When selenium (P3₁21, trigonal) (+1.5% (0001) biaxial strain) is calculated with DFT-LDA, the atomic volume is 23.5 A^3/atom. In experiments on unstrained Se (P3121), the volume is 27.26 Å³/atom (diffraction).

When In₅AlAs₄N₂ (Pmm2, orthorhombic) is calculated with optB88-vdW, the E_form is -0.20 eV atom⁻¹.

We ran GGA-PBEsol on HfTaSi₂ (R3̄m, rhombohedral) (uniaxial strain ε = +1% along [112̄0]) and found that its lattice constant a is 3.663 angstrom, its unit-cell edge length c is 18.02 angstrom, its crystallographic density Dx is 9.822 g cm⁻³, its average nearest-neighbor distance ⟨dNN⟩ is 2.579 angstrom, its d_min(Hf–first shell) is 2.636 angstrom and its longest Hf bond length in the first coordination shell is 2.638 angstrom.

When Pb₆S₅Se (P3̄m1, trigonal) is calculated with GGA-PBE (remark: doubtful: the gap is so narrow that the bands may be inverted), the direction-averaged hole mass mh (harmonic mean) is 0.101 m_0.